formula	symmetry	case	functional	remark	result	measured
Ti4ZnInC2	P-6m2, hexagonal	-	optB88-vdW	-	volume 14.5 Å³ per atom	-
rhombohedral LaAlO3	-	+2.25% shear strain between [1-100] and [11-20]	PBEsol+D3(BJ)	-	calculated smallest direct gap 3.670 eV	unstrained LaAlO3 (R-3c): band gap = 5.6 eV (single crystal, optical measurement)
NbSi3C4	P3m1, trigonal	-	MACE-MPA-0 (machine-learned potential)	-	elastic constant C44 71.80 GPa; Poisson's ratio (Hill average) 0.271; longitudinal speed of sound in a polycrystal 8.525 km/s; transverse speed of sound in a polycrystal 4.780 km/s; elastic Debye temperature 700.9 K	-
Lu3Al	Pm-3m, cubic	on the lattice of La3Al	GGA-PBEsol	-	density of states within about 0.2 eV of the Fermi level 1.013 states/eV per atom; mean Fermi velocity 3.477 10⁵ m/s	-
Nb3MoRu2	Cmmm	-0.75% biaxial strain in the (001) plane	GGA-PBEsol	-	lowest optical phonon at the zone centre (negative if imaginary) 123.1 cm⁻¹	-
VRu2Ga	Fm-3m	-	HISS	-	volume 13.0 Å³ per atom	-
PdCu3	Cmcm	-	r²SCAN+SOC	-	density of states within about 0.2 eV of the Fermi level 0.313 states/eV per atom	-
La6IrO12	R-3, rhombohedral	-	SevenNet-0 (machine-learned potential)	-	formation energy -2.95 eV per atom	-
CdYAsSe	R3m, rhombohedral	-	PBEsol0	-	calculated band gap 2.30 eV	-
chalcopyrite BeSiN2	-	-	DFT-LDA	-	calculated band gap 3.47 eV	-
Ba2IrNiO6	Fm-3m, cubic	-	HSE	doubtful: it includes the strain energy of another functional's geometry	formation energy -1.78 eV per atom	-
HfAgCu	I4mm, tetragonal	-	SevenNet-l3i5 (machine-learned potential)	-	formation energy -0.06 eV per atom	-
YSc2GaN	P4/mmm, tetragonal	-	GGA-PBEsol	-	formation energy -1.17 eV per atom	-
CaZn2Sn	Fm-3m, cubic	-	r²SCAN+rVV10	-	formation energy -0.21 eV per atom	-
SrMo2Si2C	P4/mmm	+3.6% shear strain between [100] and [001]	r²SCAN	-	calculated band gap 0.00 eV	-
Ti2PdAg	Fm-3m, cubic	-	DFT-LDA	doubtful	volume 15.5 Å³ per atom	-